Calculated properties

We ran PET-OMAD-S (machine-learned potential) on TaC (Cmcm) and found that its mean atomic volume is 11.8 Å³ per atom. Experiment gives TaC (Fm-3m) a volume of 11.04 Å³/atom (diffraction).
We ran HSE06 on Ca3MgRh4N4 (I-42m) and found that its mean atomic volume is 15.4 Å³ per atom.
When SrCo2In2 (I4/mmm) is calculated with HSE06, the mean atomic volume is 20.3 Å³ per atom.
We ran LDA on YScSi2 (Amm2) and found that its mean atomic volume is 19.0 Å³ per atom.
When Mg2Hg2ZnTe5 (R3m) is calculated with r²SCAN, the mean atomic volume is 33.4 Å³ per atom.
When Ga2AlP3 (I-4m2) is calculated with r²SCAN, the mean atomic volume is 20.3 Å³ per atom.
When ZnAlAsTe (R3m) is calculated with HSE06, the mean atomic volume is 25.6 Å³ per atom.
We ran HSE06 on MoN2 (Fd-3m) and found that its mean atomic volume is 24.9 Å³ per atom.
We ran PBEsol on Ca2PdNiZn (Imm2) (at 20 GPa) and found that its mean atomic volume is 16.1 Å³ per atom.
We ran PBEsol on Mg2SeTe (P3m1) (at 3 GPa) and found that its mean atomic volume is 27.7 Å³ per atom.
We ran WC on Ti2Sn (P63/mmc) and found that its mean atomic volume is 17.9 Å³ per atom. When it is measured, the volume is 17.81 Å³/atom (diffraction).
We ran PBEsol on Al2PSb (R3m) and found that its mean atomic volume is 24.6 Å³ per atom.
We ran SOGGA on TiNbCN (P4mm) and found that its mean atomic volume is 10.2 Å³ per atom.
When LiMgSb (P63mc) is calculated with r²SCAN, the mean atomic volume is 24.3 Å³ per atom.
When Fe3Zn (P4/mmm) is calculated with HSE06, the mean atomic volume is 13.0 Å³ per atom.
When BaCaTiSe4 (P4/nbm) is calculated with PBEsol, the mean atomic volume is 33.4 Å³ per atom.
When tetradymite-type Sb2SeTe2 (under 3 GPa) is calculated with r²SCAN+D3(BJ), the mean atomic volume is 28.7 Å³ per atom. When Sb2SeTe2 (R-3m) at ambient pressure is measured, the volume is 30.32 Å³/atom (302 K, diffraction).
We ran PBEsol on In2AlGaB2As6 (P1) and found that its mean atomic volume is 20.8 Å³ per atom.
We ran r²SCAN on rock-salt CaSe (Fm-3m) and found that its mean atomic volume is 26.1 Å³ per atom.
When MgCdSnS3 (P3m1) (+1% biaxial strain in the (11-20) plane) is calculated with PET-OMat-S (machine-learned potential), the mean atomic volume is 21.5 Å³ per atom.
When Sc3InN4 (P-43m) is calculated with SevenNet-0 (machine-learned potential), the mean atomic volume is 14.9 Å³ per atom.
When BaAg2As2 (I4/mmm) is calculated with PBEsol, the mean atomic volume is 22.5 Å³ per atom. In the lab, it shows a volume of 23.02 Å³/atom (295 K, diffraction).
We ran PBEsol on RbAuSe2O8 (P-1) and found that its mean atomic volume is 16.7 Å³ per atom. Experiment gives RbAuSe2O8 (C2/m) a volume of 15.55 Å³/atom (diffraction).
When ZnSc2SnN4 (I-4) is calculated with mBEEF, the mean atomic volume is 14.2 Å³ per atom.